Computed values

compound, space group, case, method, result, lab value
CsCl-type TlBr, Pm-3m, on the r2SCAN+rVV10 structure, G0W0@PBE, computed Eg 3.0 eV, "band gap 2.68 eV (CsCl type, indirect)"
YAB (yttrium aluminum borate), R32, -, r2SCAN meta-GGA, polycrystalline shear modulus G 92.6 GPa; isotropic Young's modulus 242 GPa; polycrystalline Poisson's ratio ν 0.305; C11 420 GPa; C12 211 GPa; C13 99.3 GPa, "C11 404.7 GPa (295 K, ultrasonic pulse-echo), C12 211.4 GPa (295 K, ultrasonic pulse-echo), C13 97.5 GPa (295 K, ultrasonic pulse-echo)"